DFT results

Calculations on Al2GaSb3 in P3m1, No. 156 (+0.8% biaxial strain in the (10-10) plane) with HSE03 yield a calculated band gap of 1.0 eV.
With HSE06 hybrid DFT, we obtain for Ge2Sc2Se5 in P-3m1, No. 164 a calculated band gap of 1.2 eV.
Calculations on GeOs in P213, No. 198 (+1.6% biaxial strain in the (111) plane, other dimensions held) with GW (G0W0 from PBE) (remark: doubtful: the step to a band edge, which was taken from another method's bands, may not hold here) yield a calculated band gap of 0.6 eV.
Calculations on akimotoite (MgSiO3) in R-3 (+2% uniaxial strain along [0001], other dimensions held) with r2SCAN+rVV10 yield a calculated band gap of 6.9 eV. Measurements on unstrained MgSiO3 (enstatite, Pbca) find a band gap of 8.8 eV (300 K, normal-incidence specular reflectance).
Calculations on F6InLiTl2 in Fm-3m, No. 225 (-1% uniaxial strain along [001]) with PBE0@PBE yield a calculated band gap of 6.0 eV.
Calculations on NaNbN2 in R-3m (+2% uniaxial strain along [1-100]) with PBE0@PBE yield a calculated band gap of 2.7 eV.
With r2SCAN+rVV10, we obtain for ordered W0.5Mo0.5S2 in Pmma, No. 51 (at 3 GPa) a calculated band gap of 0.8 eV. When W0.5Mo0.5S2 (alloy, P63/mmc) at ambient pressure is measured, the band gap is 1.4 eV (photoluminescence at ambient conditions).
With GGA-PBEsol, we obtain for C4Nb2VW in Pmm2, No. 25 (on the lattice of TaNb2WC4) a calculated band gap of 0.0 eV.
Calculations on ordered In0.5Al0.5Sb in P-4m2, No. 115 (+2% biaxial strain in the (110) plane) with B3LYP yield a calculated band gap of 1.3 eV.
Calculations on HfO8V3 in Pm, No. 6 with GGA-PBE yield a calculated band gap of 0.0 eV.
With PBE+rVV10L, we obtain for CdSiTi2 in I4/mmm, No. 139 a calculated band gap of 0.0 eV.
Calculations on ordered Mg0.5Zn0.5Te in P-4m2, No. 115 (+2.4% biaxial strain in the (110) plane, other dimensions held) with HSE06@PBE yield a calculated band gap of 2.0 eV.